Calculations on SnV$_2$ (Cmcm) (lattice parameters set to V$_2$Al values) with DFT-r2SCAN (remark: doubtful: two programs disagree under PBEsol) yield an absorption index k at 589 nm of 3.045. With DFT-HSE06, we obtain for K3AlF6 (Fm-3m) (+1% biaxial strain in the (001) plane) a calculated VBM–CBM gap of 8.45 eV. Calculations on IrCo$_2$MoSi$_5$ (Cm) with MACE-MPA-0 (machine-learned potential) yield a lowest zone-center optical phonon frequency (negative if imaginary) of 90.70 cm-1. Calculations on LaPtPd2Ga2 (Cmmm) (-3.6% biaxial strain in the (010) plane) with PET-OMat-S (machine-learned potential) yield an energy difference ΔE with respect to the unstrained lattice of 33.18 meV/atom and a mean biaxial stress (tension positive) of -8.099 GPa. Calculations on Cu$_4$Ti$_3$ (I4/mmm) (ε = -2.4% along [001], all other strain components zero) with DFT-PBEsol yield a calculated VBM–CBM gap of 0.00 eV. Calculations on Mo$_3$TiSi$_2$C$_6$ (P3m1) with MACE-MPA-0 (machine-learned potential) yield a formation enthalpy of 0.15 eV/atom. Calculations on R-niobium(V) oxide (under biaxial strain of -1% in the (010) plane) with DFT-HSE06 yield an electron band mass of 0.60 mₑ. In experiments on Nb2O5 (α), the electron mass is 4 m_e (oxygen-deficient, n-type, Seebeck effect). With DFT (LDA), we obtain for CoW (Pmma) an atomic volume of 12.4 Å3/atom. Calculations on TaVSiC$_3$ (P3m1) (-0.5% strain applied along the [1$\bar{1}$00] axis) with DFT-HSE06 yield a calculated VBM–CBM gap of 0.00 eV. Calculations on C$_4$H$_{12}$Br$_6$O$_4$Ta$_2$ (P$\bar{1}$) with HSE06+D3 yield a calculated VBM–CBM gap of 3.60 eV. With DFT-r2SCAN, we obtain for BaSiF6 (R-3) (on the lattice of SrSiF6) a calculated VBM–CBM gap of 8.53 eV. With DFT-r2SCAN, we obtain for iron(II) fluoride (I4/mmm) a calculated VBM–CBM gap of 0.49 eV. Calculations on Al$_3$PtIrMo$_3$ (P3) (P3 configuration, 58% heteroatomic pairs) with DFT-HSE06 (remark: doubtful: it includes the strain energy of another functional's geometry) yield a formation enthalpy of -0.28 eV/atom. With DFT-r2SCAN, we obtain for MoW$_3$S$_8$ (Imm2) (under biaxial strain of -2% in the (010) plane) a calculated smallest valence-to-conduction band gap at the same k-point of 1.647 eV. In the lab, Mo0.25W0.75S2 (alloy, P63/mmc) shows a band gap of 2.27 eV (1 layer, 300 K, scanning tunnelling spectroscopy). Calculations on TiNi5Cu2 (I4/mmm) with HSE12 yield a calculated VBM–CBM gap of 0.00 eV. Calculations on SnRhHfLi (F$\bar{4}$3m) with MACE-MPA-0 (machine-learned potential) yield a longitudinal sound velocity v$_l$ (polycrystalline) of 4.813 km s⁻¹, a speed of sound (shear waves, polycrystal) of 2.607 km s⁻¹ and a Debye temperature from elastic constants of 340.3 K.